Ge<sub>6</sub>S<sub>5</sub>Se (space group #10) | SevenNet-0 (machine-learned potential) | bulk modulus 41 GPa
Ti3HfCN3 (space group R3m) | PET-OMat-S (machine-learned potential) | bulk modulus 255 GPa
delta-ZrH2 (space group Fm-3m) | PET-MAD-S 1.6 (machine-learned potential) (remark: doubtful: the cell is unstable against strain in DFT) | bulk modulus 95 GPa; vs expt.: ZrH2 (I4/mmm): bulk modulus 125 GPa
Cd<sub>3</sub>Hg<sub>3</sub>S<sub>5</sub>Se (space group #156) | MACE-MPA-0 (machine-learned potential) | bulk modulus 48 GPa
cubic strontium molybdate(IV), using the BaMoO<sub>3</sub> cell parameters | PBEsol | bulk modulus 166 GPa
InAlP2 (space group P3m1), on the lattice of GaAlP2 | PBEsol | bulk modulus 121 GPa
HfVNiSi<sub>2</sub> (space group #119) | SevenNet-l3i5 (machine-learned potential) | bulk modulus 168 GPa
Gd<sub>2</sub>MnFeSi<sub>2</sub> (space group #115) | SevenNet-l3i5 (machine-learned potential) | bulk modulus 98 GPa
HfV<sub>4</sub>N<sub>5</sub> (space group #87) | PET-OMat-S (machine-learned potential) | bulk modulus 253 GPa
Cd<sub>4</sub>HgSe<sub>2</sub>Te<sub>3</sub> (space group #44) | PET-OMAD-S (machine-learned potential) | bulk modulus 44 GPa
IrCuAl<sub>4</sub> (space group #123) | MACE-MPA-0 (machine-learned potential) | bulk modulus 118 GPa
CuCaP (space group #189) | PBEsol | bulk modulus 85 GPa
ilmenite-type zinc metagermanate | PBE | bulk modulus 163 GPa
Hg3SSeTe (space group Imm2, No. 44) | Stillinger-Weber (force field) | bulk modulus 51 GPa
Sr<sub>2</sub>TiPbO<sub>6</sub> (space group #123) | MACE-MPA-0 (machine-learned potential) | bulk modulus 136 GPa
InAl<sub>2</sub>As<sub>3</sub> (space group #156) | MACE-MPA-0 (machine-learned potential) | bulk modulus 67 GPa
CsKPtF<sub>6</sub> (space group #216) | PBEsol | bulk modulus 17 GPa
Na<sub>2</sub>Cd<sub>3</sub>Se<sub>4</sub> (space group #215) | PBEsol | bulk modulus 36 GPa
CoAu<sub>3</sub>AgCd<sub>3</sub> (space group #99) | PET-OMat-S (machine-learned potential) | bulk modulus 97 GPa
B2 ScPt (space group #221) | RPBE | bulk modulus 128 GPa
wurtzite gallium antimonide | PET-MAD-S 1.6+D3(BJ) (machine-learned potential) | bulk modulus 52 GPa; vs expt.: GaSb (zincblende, F-43m): bulk modulus 57 GPa
TaCu (space group #123) | PBEsol | bulk modulus 196 GPa
Al (space group Fm-3m) | revPBE+D3(BJ) | bulk modulus 95 GPa; vs expt.: bulk modulus 75.2 GPa (isothermal)
indium(III) nitride (InN) (space group #216) | LDA | bulk modulus 149 GPa; vs expt.: InN (wurtzite, P63mc): bulk modulus 125 GPa (X-ray diffraction)
PbSnSSe (space group #160) | PBE | bulk modulus 41 GPa
Hg2Zn5S6Se (space group R3m) | SevenNet-l3i5 (machine-learned potential) | bulk modulus 60 GPa
rock-salt KCl (space group Fm-3m) | PET-OMat-S (machine-learned potential) | bulk modulus 18 GPa; vs expt.: bulk modulus 19.7 GPa (4.2 K)
CaEuAl8 (space group Cmmm) | PET-OMat-S (machine-learned potential) | bulk modulus 57 GPa
Ru<sub>2</sub>MoGe<sub>2</sub>Si<sub>4</sub> (space group #8) | PET-OMAD-S (machine-learned potential) | bulk modulus 161 GPa
Mg<sub>2</sub>CdZn<sub>2</sub>Se<sub>5</sub> (space group #160) | MACE-MPA-0 (machine-learned potential) | bulk modulus 48 GPa
Ga<sub>3</sub>P<sub>2</sub>As (space group #156), using the In<sub>3</sub>P<sub>2</sub>As cell parameters | GFN1-xTB (tight binding) | bulk modulus 28 GPa
GaAlP<sub>2</sub> (space group #160) | LDA | bulk modulus 82 GPa